Computed values

[LDA] wurtzite GaSb (space group P63mc), -1.5% uniaxial strain along [11-20]: strain energy = 1.957 meV/atom, uniaxial stress (+ tensile, − compressive) = -1.428 GPa
[MACE-MPA-0 (machine-learned potential)] Co5Ir (space group Cmmm, #65), -3% uniaxial strain along [100]: strain energy = 6.808 meV/atom, uniaxial stress (+ tensile, − compressive) = -5.896 GPa
[HSE06@PBE] Ruddlesden-Popper strontium orthostannate (space group I4/mmm, #139): theoretical band gap = 4.5 eV [expt.: Sr2SnO4 (Cmce): optical gap = 4.6 eV (roughly, at an unstated temperature, by optical absorption)]
[LDA] Ga2YKSb2 (space group Pmm2, #25): N(E) within ~0.2 eV of EF = 0.366 states/eV per atom
[PW91] NaNbO3 (space group R3m), +1.5% biaxial strain in the (0001) plane: theoretical band gap = 2.2 eV [expt.: unstrained NaNbO3 (Pbcm): band gap = 3.4 eV (approximate typical value)]
[PBEsol] Cu4NiCo3 (space group C2, #5), -1% biaxial strain in the (100) plane: largest Ni–ligand distance in the first coordination shell = 2.506 Å, lattice strain perpendicular to the (100) planes = 0.658 %
[HSE03] FeI2, sheet, +2.4% biaxial strain in its plane: largest atomic spin magnetic moment = 3.591 μB
[PBEsol] NiCoMo2Si2 (space group R-3m, #166), +2% biaxial strain in the (0001) plane, other dimensions held: N(E) within ~0.2 eV of EF = 0.650 states/eV per atom, strain energy = 14.75 meV/atom, average in-plane normal stress (+ tensile, − compressive) = 8.266 GPa
[PBE+D3(BJ)] Sn2TiS6 (space group P-3m1, #164), -2.4% biaxial strain in the (0001) plane: atomic volume = 20 Å³/atom
[LDA] LaRu3Si2 (space group P6/mmm), +2.4% biaxial strain in the (0001) plane: theoretical band gap = 0.0 eV [expt.: unstrained LaRu3Si2 (phase not stated): band gap = 0 eV (a metal, no gap)]
[PBE] LiNbO3-type manganese titanate, -1.5% biaxial strain in the (0001) plane: atomic volume = 11 Å³/atom [expt.: unstrained MnTiO3 (R-3): volume = 10.89 Å³/atom (diffraction)]
[HSE06@PBE] LiNbO3 (lithium niobate) (space group C2/m, #12): theoretical Eg^dir = 5.716 eV [expt.: LiNbO3 (R3c): smallest direct gap = 4.0 eV (single crystal, 298 K, direct transition)]
[PBE] ZnSiAsSb (space group R3m, #160), -1% biaxial strain in the (0001) plane: N(E) within ~0.2 eV of EF = 0.353 states/eV per atom, mean Fermi velocity ⟨vF⟩ = 4.396 10⁵ m/s, strain energy = 1.983 meV/atom, average in-plane normal stress (+ tensile, − compressive) = -1.085 GPa
[PBE+D3(BJ)] B2NP (space group P-6m2) (remark: without LO-TO splitting): highest optical phonon frequency at Γ = 1357 cm⁻¹
[SevenNet-0 (machine-learned potential)] GeHfO2S (space group P4/mmm, #123): lowest zone-center optical phonon frequency (negative if imaginary) = -204.2 cm⁻¹
[MACE-MPA-0 (machine-learned potential)] Al3NiPt (space group P3m1, #156), +1.6% uniaxial strain along [1-100]: atomic volume = 15 Å³/atom
[PBEsol] PtNi (space group P-6m2, #187): magnetic moment = 0.5 μ_B/atom [expt.: Ni0.5Pt0.5 (alloy, Fm-3m): saturation moment per atom = 0.22 μB (average moment per atom)]
[PET-OMat-S (machine-learned potential)] WTiGe (space group P-62m, #189): lowest zone-center optical phonon frequency (negative if imaginary) = 98.88 cm⁻¹
[PET-MAD-S 1.6 (machine-learned potential)] VCdAsO6 (space group P-1, #2) (remark: without LO-TO splitting): highest optical phonon frequency at Γ = 945 cm⁻¹
[HSE06@PBE] 2H-zinc sulfide, +2% biaxial strain in the (0001) plane: theoretical band gap = 3.1 eV [expt.: unstrained ZnS (2H, P63mc): band gap = 3.91 eV (2 K, gap at Gamma)]
[SCAN] rock salt tin monophosphide (remark: without LO-TO splitting): highest optical phonon frequency at Γ = 125 cm⁻¹
[r2SCAN] CdBaSbF (space group P4/nmm, #129): CBM effective mass = 0.20 mₑ
[PBEsol] SnPt2Co2Sb (space group R3m, #160): N(E) within ~0.2 eV of EF = 1.535 states/eV per atom, spin polarization near EF = -70.80 %, largest atomic spin magnetic moment = 1.719 μB
[PBE+D3(BJ)] BiAsSeTe2 (space group R3m, #160): B0 = 42 GPa